Within HSE06+D3(BJ), HfSSe [P3m1, No. 156] (-4.5% biaxial (0001) strain at constant perpendicular cell length) is found to have a computed band gap of 0.6 eV.
Within CAM-B3LYP, LiIrS2 [R-3m] is found to have a computed band gap of 5.0 eV.
Within GAM, CuAgB₂Se₄ [P-1, No. 2] is found to have a computed band gap of 0.0 eV.
GaAl₃P₃N [Pmm2, No. 25] was studied in optB88-vdW, where its computed band gap equals 1.0 eV.
Within r²SCAN, Ag₄Au₂TaNbS₈ [P-4m2, No. 115] (under biaxial strain of -2% in the (001) plane) is found to have a computed band gap of 1.5 eV.
Within DD-RSH-CAM, Cs₂SbOF₅ [I4mm, No. 107] (fixed Cs₂BiOF₅ cell) is found to have a computed band gap of 8.9 eV.
Within LDA, Cd₂Sn₂PAs₃ [C2, No. 5] is found to have a computed band gap of 0.0 eV.
CdAl₄P₄Te [R3m, No. 160] was studied in HSE06, where its computed band gap equals 0.9 eV.
TlPS₃ [Immm, No. 71] was studied in r²SCAN, where its computed band gap equals 2.0 eV.
Within HSE06, TaNb₃Co₄Ge₄ [P-43m, No. 215] is found to have a computed band gap of 1.7 eV.
CdSiCl6 [R-3] was studied in GW (G0W0 from r2SCAN), where its computed band gap equals 4.6 eV.
Within DD-r2SCANH, SnPbAuBr₇ [P1, No. 1] is found to have a computed band gap of 2.2 eV.
Experiment gives unstrained LaNi3Cu2 (Haucke compound, P6/mmm) a band gap of 0 eV (a metal, no gap). LaNi₃Cu₂ [P6/mmm, No. 191] (+2.4% biaxial (0001) strain at constant perpendicular cell length) was studied in HISS, where its computed band gap equals 0.0 eV.
Experiment gives unstrained Cu2SiS3 (phase not stated) a band gap of 2.56 eV. Cu₂SiS₃ [Cmc2₁, No. 36] (uniaxially strained by +1% along [100]) was studied in B3LYP, where its computed band gap equals 2.7 eV.
Li₂HfZn₂In [I4/mmm, No. 139] was studied in HISS, where its computed band gap equals 0.0 eV.
When CuAl0.5Ga0.5Se2 (alloy) is measured, the band gap is 2.21 eV (single crystal, 10 K, from A exciton series, wavelength-modulated reflectivity). Within PBEsol+U, Cu₂AlGaSe₄ [I-4, No. 82] is found to have a computed band gap of 0.9 eV.
Cu₆In₂N [Fm-3m, No. 225] was studied in SOGGA, where its computed band gap equals 0.0 eV.
Within HSE06, Y₂CuAl₃ [Cm, No. 8] is found to have a computed band gap of 0.0 eV.
ScInF₆ [Fm-3m, No. 225] was studied in BLYP, where its computed band gap equals 5.8 eV.
Ag₂AlBTe₃Se [P1, No. 1] was studied in HSE06, where its computed band gap equals 2.0 eV.
BaLaCuO₄ [I4mm, No. 107] (under biaxial strain of +2% in the (001) plane) was studied in PBEsol+DMFT, where its computed band gap equals 0.0 eV.
CsPbTlCl₆ [P312, No. 149] (under biaxial strain of +1% in the (11-20) plane) was studied in PBEsol, where its computed band gap equals 2.0 eV.
K₂TlPO₄ [I-42m, No. 121] was studied in HSE06, where its computed band gap equals 4.7 eV.
As measured, CuC2N2S2 (P-1) has an optical gap of 1.3 eV (give or take 0.1, at an unstated temperature, by diffuse reflectance, on a powder). Within LDA+U, CuC₂N₂S₂ [P-1, No. 2] (remark: not the ground state) is found to have a computed band gap of 0.4 eV.